Computed values

With OFR2, we obtain for BiAg2Pd3 (Cmmm, orthorhombic) a calculated band gap of 0.00 eV. Calculations on AlW5 (C2/m, monoclinic) with r²SCAN yield a calculated band gap of 0.00 eV. Experiment gives Ag3PS4 (Pmn21) a band gap of 2.43 eV (powder, diffuse reflectance). With HSE12s, we obtain for silver thiophosphate (I-42m, tetragonal) a calculated band gap of 2.34 eV. With DD-r2SCANH, we obtain for Sc6AsN5 (P31m, trigonal) ((0001) in-plane biaxial strain of +0.5%) a calculated band gap of 3.00 eV. With HSE, we obtain for Zn3Mg3Se5Te (P3m1, trigonal) a calculated band gap of 1.86 eV. With HSE, we obtain for Ag2SrGeS2Se2 (P2_12_12, orthorhombic) a calculated band gap of 1.24 eV. Calculations on HgMg2SSe2 (Cmc2_1, orthorhombic) with HSE yield a calculated band gap of 2.58 eV. With revTPSS, we obtain for HfTi5Sn4 (P4/m) (+0.75% biaxial strain in the (001) plane) a calculated band gap of 0.00 eV.